Experimentally, LaMnSi2 (Cmcm) has an ordered moment of 2.07 μB (TbFeSi2 type, for Mn, neutron diffraction) and a net moment of 0.45 μB/atom (extrapolated to infinite field, at 4.2 K, by magnetic measurements, on a polycrystal). At the r2SCAN level, orthorhombic LaMnSi₂ (Cmcm) shows a maximum local magnetic moment of 3.50 μB, a saturation magnetic polarisation Js of 0.00 T, a modulus of the electron spin polarization P(EF) of 0.0 % and an energy by which FM order is favored over the best competing order of -80.9 meV per magnetic atom.

At the r2SCAN level, inverse Heusler Mn₂CoSi shows a maximum local magnetic moment of 3.08 μB, a saturation magnetic polarisation Js of 0.78 T and a modulus of the electron spin polarization P(EF) of 100 %.

Experimentally, MnSi (P213) has an ordered moment of 0.4 μB (cubic B20, for Mn, helimagnetic ordered state) and a saturation magnetisation of 0.188 T (field-induced saturation, low temperature). According to r2SCAN, B20 MnSi (P213) has a maximum local magnetic moment of 2.19 μB, a saturation magnetic polarisation Js of 1.00 T, a modulus of the electron spin polarization P(EF) of 67 % and an energy by which FM order is favored over the best competing order of 58.8 meV per magnetic atom.